Calculated properties

* ZnMoO4 (P2/c), -1.5% uniaxial strain along [001]: GGA-PBEsol computed E_g^dir 2.196 eV [measured: ZnMoO4 (P2/c): optical gap 3.17 eV (at an unstated temperature, by optical absorption, on a powder of microcrystals)]
* chromium oxide (Cr6O) (P-31m, no. 162): DFT-LDA DOS within ~0.2 eV of E_F 1.027 states/eV per atom
* tungsten palladium nickel germanide (WPdNi2Ge2) (P4mm, no. 99): HSE formation energy -0.17 eV per atom
* InNbO4 (indium niobate) (Pnc2, no. 30): r²SCAN lowest optical phonon frequency at Γ (imaginary shown as negative) 128.1 cm⁻¹, average κ_L at 300 K 8.409 W/(m K), direction-averaged lattice contribution to the thermal conductivity at 300 K with every element isotopically pure 8.414 W/(m K)